First-principles data

B11 ZrAg by GGA-PBEsol -> ρλ figure of merit for basal-plane transport 11.70 10⁻¹⁶ Ω m², ρλ figure of merit for c-axis transport 15.41 10⁻¹⁶ Ω m²
zinc monosulfide (ZnS) (space group P6₃mc, No. 186), +1.5% biaxial strain in the (0001) plane by GGA-PBEsol -> εzz (z normal to the (0001) plane) -0.954 %
ordered InP₀.₅As₀.₅ (space group R3m, No. 160) by GGA-PBE -> lattice constant a 4.294 Å, unit-cell parameter c 21.05 Å, calculated density 4.972 g/cm³, ⟨dNN⟩ 2.608 Å, shortest center-to-vertex distance in the In coordination polyhedron 2.584 Å, longest In–X distance (X = first-shell neighbor) 2.675 Å
ordered Si₀.₅Ge₂.₅Sb₄ (space group Pm, No. 6) by LDA -> calculated Eg 0.00 eV
CaCdSi₂O₆ (space group C2/c, No. 15) by SevenNet-l3i5 (machine-learned potential) (remark: without LO-TO splitting) -> highest Γ-point phonon frequency 1015 1/cm
PbTiO3 (space group R3m), on the lattice of BaTiO3 by r²SCAN -> calculated direct band gap 3.016 eV
CdSnO3 (space group R32), +3% biaxial strain in the (0001) plane, other dimensions held by GGA-PBEsol (remark: doubtful: the gap is so narrow that the bands may be inverted) -> electron effective mass m* 0.12 m_e
LiCo₂AlO₄ (space group C2/m, No. 12) by rigid-ion Morse (force field) -> bulk elastic modulus 186 GPa
cubic barium zirconium oxide, +1.6% biaxial strain in the (110) plane, other dimensions held by GW (G0W0@LDA) -> calculated direct band gap 4.858 eV [lab value: unstrained BaZrO3 (cubic perovskite, Pm-3m): smallest direct gap = 4.89 eV (UV-visible transmittance)]
Pb₄C₃Ge (space group Amm2, No. 38), -1% uniaxial strain along [001] by GGA-PBEsol -> volume 21.5 Å3/atom
CuPt-ordered In₀.₅Ga₀.₅As (space group R3m, No. 160), -0.5% biaxial strain in the (0001) plane by GGA-PBE -> εzz (z normal to the (0001) plane) 0.249 %
antifluorite dimagnesium silicide by optB88-vdW -> G_VRH 47.95 GPa, E_Hill 112.8 GPa, stiffness matrix element C11 121.6 GPa, stiffness matrix element C12 26.14 GPa, stiffness matrix element C44 48.11 GPa [lab value: shear modulus = 47.6 GPa (Voigt average from measured stiffnesses), Young's modulus = 120 GPa (antifluorite), C11 = 121 GPa, C12 = 22 GPa (single crystal, 298 K, adiabatic), C44 = 46.4 GPa (300 K)]